RhReSb2Te2 (P21)
functional: DFT (r2SCAN)
volume: 23.0 Å³ per atom

monoclinic AuSbTe (No. 7)
functional: r²SCAN+D4
volume: 29.3 Å³ per atom

orthorhombic RbSnCl₃ (No. 33)
functional: r²SCAN+rVV10
volume: 32.6 Å³ per atom

ReO2F2 (P4/mmm)
functional: r²SCAN+rVV10
volume: 18.1 Å³ per atom

trigonal NaLiNb₂O₆ (No. 163)
functional: DFT (r2SCAN)
volume: 12.1 Å³ per atom

cubic PtGaSi (No. 216)
functional: DFT (r2SCAN)
volume: 16.7 Å³ per atom

Ca3Ga2N4 (Pnnm)
functional: DFT (r2SCAN)
volume: 13.8 Å³ per atom

ZnSeO3 (P21/c)
functional: DFT (PBEsol)
volume: 13.3 Å³ per atom
observed: ZnSeO3 (Pbca): volume = 13.40 Å³/atom (diffraction)

monoclinic Rb₃LuF₆ (No. 15)
functional: DFT (r2SCAN)
volume: 19.4 Å³ per atom

rhombohedral Pt₂InS₃ (No. 166)
functional: DFT (r2SCAN)
volume: 21.8 Å³ per atom

Ba2Cd3P (P-3m1)
functional: DFT (r2SCAN)
volume: 34.2 Å³ per atom

triclinic KNa₂PO₄ (No. 2)
functional: r²SCAN+rVV10
volume: 13.6 Å³ per atom